First-principles data

According to DFT (LDA), a thin film exposing the (001) face of CaGaAl2 (about 11 Å thick (on the ordered crystal's own axes), with Mg for the outermost Al) has an electron work function of 2.85 eV.

At the HISS level, the (100) facet of NbRh2Zn (space group I4/mmm) (4.0 Å film) shows an electron work function of 4.59 eV.

According to DFT (r2SCAN), the (100) facet of V10Mn (space group C2/m) (6.9 Å film) has an electron work function of 3.88 eV.

According to r²SCAN+D3(BJ), the (100) surface of beta-PtO2 (space group Pnnm) (11.2 Å film) has an electron work function of 6.86 eV.

At the hybrid DFT (HSE06) level, a thin film exposing the (110) face of ordered Ta2W0.5Mo0.5 (about 9 Å thick, with Cr for the outermost W) (remark: doubtful) shows an electron work function of 4.65 eV.

In the lab, WO2 (P21/c) shows a work function of 4.95 eV. At the OFR2 level, the (110) surface of WO2 (space group Fm-3m) (6.9 Å film) shows an electron work function of 3.92 eV.

At the vdW-DF2 level, the (001) facet of AuAg6Zn2 (space group C2/m) (9.5 Å film) shows an electron work function of 4.78 eV.

According to hybrid DFT (HSE06), the (100) surface of LaPtGa3 (space group I4mm) (4.3 Å film) has an electron work function of 4.11 eV.

According to DFT (PBEsol), the (110) surface of Au3AgCu2 (space group P4/mmm) (8.0 Å film) has an electron work function of 4.95 eV.

At the r²SCAN+SOC level, the (100) facet of SrMgTiPt2 (space group I-4m2) (6.4 Å film) shows an electron work function of 3.48 eV.

At the r²SCAN+SOC level, the (100) surface of Sc2Ru3Al (space group Cmmm) (8.7 Å film) shows an electron work function of 4.27 eV.

According to SOGGA, the (110) facet of MnFe2CoNi2 (space group P4/mmm) (6.9 Å film) has an electron work function of 4.57 eV.

According to DFT (r2SCAN), the (100) facet of ScAgTe2O8 (space group Cmmm) (10.1 Å film) has an electron work function of 7.00 eV.

When Ti (P63/mmc) is measured, the work function is 4.33 eV. At the HISS level, the (10-11) surface of alpha-Ti (space group P63/mmc) (15.4 Å film) shows an electron work function of 3.68 eV.

At the DFT (PBEsol) level, the (110) facet of MgVRu2 (space group P4/mmm) (8.4 Å film) shows an electron work function of 4.56 eV.

According to hybrid DFT (HSE06), the (010) facet of LiO3 (space group Imm2) (9.9 Å film) has an electron work function of 6.79 eV.